Simulation summary

We ran r2SCAN+rVV10 on K6MoBr12 [R-3] and found that its calculated smallest valence-to-conduction band separation at the same k-point is 0.65 eV.
When Li3B7O12 [P-1, no. 2] is calculated with hybrid DFT (HSE06), the calculated smallest valence-to-conduction band separation at the same k-point is 7.50 eV and the calculated E_gap with SO coupling is 7.46 eV.
We ran hybrid DFT (HSE06) on barium manganese titanium oxide (BaMn2Ti2O7) [Imm2, no. 44] and found that its calculated smallest valence-to-conduction band separation at the same k-point is 3.48 eV.
We ran DFT (r2SCAN) on Eu3(SeO3)2Cl2 [C2, no. 5] and found that its calculated smallest valence-to-conduction band separation at the same k-point is 0.54 eV.
When cubic potassium hexachlorotellurate [Fm-3m, no. 225] is calculated with hybrid DFT (HSE06), the calculated smallest valence-to-conduction band separation at the same k-point is 3.42 eV, the calculated E_gap with SO coupling is 3.00 eV and the calculated direct gap Eg,dir with spin-orbit coupling included is 3.31 eV.
We ran hybrid DFT (HSE06) on Tl2BaBe2F8 [R-3m] and found that its calculated smallest valence-to-conduction band separation at the same k-point is 6.22 eV, its calculated E_gap with SO coupling is 5.80 eV and its calculated direct gap Eg,dir with spin-orbit coupling included is 5.92 eV.
When CaFeSi2O6 [P-1, no. 2] is calculated with hybrid DFT (HSE06), the calculated smallest valence-to-conduction band separation at the same k-point is 3.77 eV.
We ran hybrid DFT (HSE06) on rubidium cobalt oxide (Rb5Co2O4) [P-1, no. 2] and found that its calculated smallest valence-to-conduction band separation at the same k-point is 2.64 eV.
We ran hybrid DFT (HSE06) on Li2Ca2P6O18·8H2O [P-1, no. 2] and found that its calculated smallest valence-to-conduction band separation at the same k-point is 7.41 eV and its calculated E_gap with SO coupling is 7.34 eV.
When potassium copper protactinium telluride (K2Cu2PaTe4) [C2/m, no. 12] is calculated with r2SCAN+rVV10, the calculated smallest valence-to-conduction band separation at the same k-point is 0.53 eV and the calculated E_gap with SO coupling is 0.37 eV.
We ran hybrid DFT (HSE06) on C12H12BrPS [P-1] and found that its calculated smallest valence-to-conduction band separation at the same k-point is 3.43 eV and its calculated E_gap with SO coupling is 3.42 eV.
When cerium ruthenium hydride (CeRuH6) [R-3m, no. 166] is calculated with hybrid DFT (HSE06), the calculated smallest valence-to-conduction band separation at the same k-point is 1.62 eV and the calculated E_gap with SO coupling is 1.56 eV.
When bismuth titanium tantalum oxide (BiTi2TaO8) [C2/m, no. 12] is calculated with hybrid DFT (HSE06), the calculated smallest valence-to-conduction band separation at the same k-point is 3.59 eV, the calculated E_gap with SO coupling is 3.29 eV and the calculated direct gap Eg,dir with spin-orbit coupling included is 3.42 eV.
When sodium magnesium manganese oxide (Na2MgMnO4) [P2/m, no. 10] is calculated with hybrid DFT (HSE06), the calculated smallest valence-to-conduction band separation at the same k-point is 3.47 eV.
We ran hybrid DFT (HSE06) on strontium zinc oxide (Sr2ZnO3) [C2/c, no. 15] and found that its calculated smallest valence-to-conduction band separation at the same k-point is 4.17 eV and its calculated E_gap with SO coupling is 4.17 eV.
When La3YO6 [Ia-3] is calculated with hybrid DFT (HSE06), the calculated smallest valence-to-conduction band separation at the same k-point is 4.77 eV and the calculated E_gap with SO coupling is 4.51 eV.
When monoclinic neodymium niobate is calculated with GW (G0W0@r2SCAN) (remark: 4f levels left out), the calculated smallest valence-to-conduction band separation at the same k-point is 5.89 eV, the quasiparticle residue at the top of the valence band is 0.76 and the QP weight at the CBM is 0.81.
We ran hybrid DFT (HSE06) on rubidium lanthanum copper selenide (RbLaCuSe3) [Cmcm, no. 63] and found that its calculated smallest valence-to-conduction band separation at the same k-point is 0.81 eV.
We ran hybrid DFT (HSE06) on RaClF [P4/nmm, no. 129] and found that its calculated smallest valence-to-conduction band separation at the same k-point is 6.97 eV, its calculated E_gap with SO coupling is 6.86 eV and its calculated direct gap Eg,dir with spin-orbit coupling included is 6.86 eV.
When KTl2BS3 [P21/m] is calculated with hybrid DFT (HSE06), the calculated smallest valence-to-conduction band separation at the same k-point is 1.91 eV, the calculated E_gap with SO coupling is 1.67 eV and the calculated direct gap Eg,dir with spin-orbit coupling included is 1.67 eV.
We ran hybrid DFT (HSE06) on CsTcH2F8 [P-1, no. 2] and found that its calculated smallest valence-to-conduction band separation at the same k-point is 2.35 eV.
We ran DFT (r2SCAN) on CdSb-type zinc monoantimonide and found that its calculated smallest valence-to-conduction band separation at the same k-point is 0.66 eV and its calculated E_gap with SO coupling is 0.34 eV. In experiments on it, the band gap is 0.56 eV.
When spinel cadmium thioaluminate is calculated with hybrid DFT (HSE06), the calculated smallest valence-to-conduction band separation at the same k-point is 3.54 eV and the calculated E_gap with SO coupling is 3.49 eV. When CdAl2S4 (I-4) is measured, the band gap is 3.82 eV (single crystal, 295 K, transmittance and reflectance). When CdAl2S4 (tetragonal, I-4) is measured, the band gap is 4.2 eV (approximate).
When Zr2PdPtSn2 [Pm] is calculated with hybrid DFT (HSE06), the calculated smallest valence-to-conduction band separation at the same k-point is 0.95 eV, the calculated E_gap with SO coupling is 0.79 eV and the calculated direct gap Eg,dir with spin-orbit coupling included is 0.87 eV.
When Ca3BiP [P21/m] is calculated with hybrid DFT (HSE06), the calculated smallest valence-to-conduction band separation at the same k-point is 0.81 eV, the calculated E_gap with SO coupling is 0.67 eV and the calculated direct gap Eg,dir with spin-orbit coupling included is 0.67 eV.
When NbOF3 [P-1] is calculated with hybrid DFT (HSE06), the calculated smallest valence-to-conduction band separation at the same k-point is 5.51 eV and the calculated E_gap with SO coupling is 5.45 eV.
When C15H18N2O [P-1, no. 2] is calculated with hybrid DFT (HSE06), the calculated smallest valence-to-conduction band separation at the same k-point is 3.84 eV and the calculated E_gap with SO coupling is 3.80 eV.
We ran hybrid DFT (HSE06) on Ca2Bi2O5 [P21/c] and found that its calculated smallest valence-to-conduction band separation at the same k-point is 2.89 eV, its calculated E_gap with SO coupling is 2.74 eV and its calculated direct gap Eg,dir with spin-orbit coupling included is 2.74 eV.
When rubidium cadmium gallium fluoride (RbCdGaF6) [Imma, no. 74] is calculated with hybrid DFT (HSE06), the calculated smallest valence-to-conduction band separation at the same k-point is 6.34 eV and the calculated E_gap with SO coupling is 6.33 eV.
We ran hybrid DFT (HSE06) on Li3PmBi2S6 [C2/m] (remark: 4f levels left out) and found that its calculated smallest valence-to-conduction band separation at the same k-point is 2.90 eV.
We ran hybrid DFT (HSE06) on Tl2H2Se [C2/m, no. 12] and found that its calculated smallest valence-to-conduction band separation at the same k-point is 1.95 eV, its calculated E_gap with SO coupling is 1.10 eV and its calculated direct gap Eg,dir with spin-orbit coupling included is 1.79 eV.
We ran hybrid DFT (HSE06) on strontium bismuth gallium oxide (Sr2BiGaO5) [Cmc2_1, no. 36] and found that its calculated smallest valence-to-conduction band separation at the same k-point is 3.29 eV, its calculated E_gap with SO coupling is 2.79 eV and its calculated direct gap Eg,dir with spin-orbit coupling included is 3.01 eV.